Simulation summary

Cd5HgS5Se in No. 156, at 0.5 GPa | r²SCAN | V/N 26 A^3/atom
MoReS4, sheet, +1.6% biaxial strain in its plane | r²SCAN (remark: without LO-TO splitting) | highest phonon wavenumber at q = 0 (without LO–TO splitting) 428 cm^-1
NaMgAs in No. 129, +1.5% uniaxial strain along [001] | GGA-PBE (remark: without LO-TO splitting) | highest phonon wavenumber at q = 0 (without LO–TO splitting) 303 cm^-1
WO2F2 in Pmc21, +2% biaxial strain in the (100) plane, other dimensions held | rev-vdW-DF2 | E_strain 6.514 meV atom⁻¹ | mean in-plane stress (negative in compression) 2.850 GPa
PbGe5C2 in P3m1 | rev-vdW-DF2 | DOS near EF (about ±0.4 eV) 0.200 states/eV per atom
Ni6MoSi6 in P6/mmm, +2.4% biaxial strain in the (0001) plane | r²SCAN (remark: without LO-TO splitting) | highest phonon wavenumber at q = 0 (without LO–TO splitting) 479 cm^-1
As2O3 in No. 164 | GGA-PBEsol (remark: without LO-TO splitting) | highest phonon wavenumber at q = 0 (without LO–TO splitting) 482 cm^-1 [observed: As2O3 (P21/c): highest zone-centre phonon 814 cm⁻¹ (Raman)]
Al3GaSb2As2 in Cmm2, +2.4% biaxial strain in the (001) plane | GGA-PBEsol | V/N 27 A^3/atom
VMoN2 in P-6m2 | RPBE | DOS near EF (about ±0.2 eV) 0.622 states/eV per atom
SnGe2 in No. 156 | GGA-PBE | formation energy from the elements 0.0 eV atom⁻¹
B4N3Sb in Pmm2 | PBE+D3(BJ) | formation energy from the elements 0.2 eV atom⁻¹
CsPbBr2Cl in No. 123, -2% biaxial strain in the (110) plane | PET-MAD-S 1.6 (machine-learned potential) (remark: without LO-TO splitting) | highest phonon wavenumber at q = 0 (without LO–TO splitting) 162 cm^-1
Cd2SnGeO6 in No. 146, on the lattice of Zn2SnGeO6 | HSE | calculated bandgap energy 3.5 eV
NbMo2ReS8, 2D sheet, +3% biaxial strain in its plane | RPBE | VBM depth below vacuum 5.4 eV
Al4SbPAs2 in No. 6, -3% biaxial strain in the (001) plane | GGA-PBE | V/N 23 A^3/atom
CaNa2ZrS4 in Pc, on the lattice of CaCu2ZrS4 | mBJ (remark: doubtful) | calculated bandgap energy 0.5 eV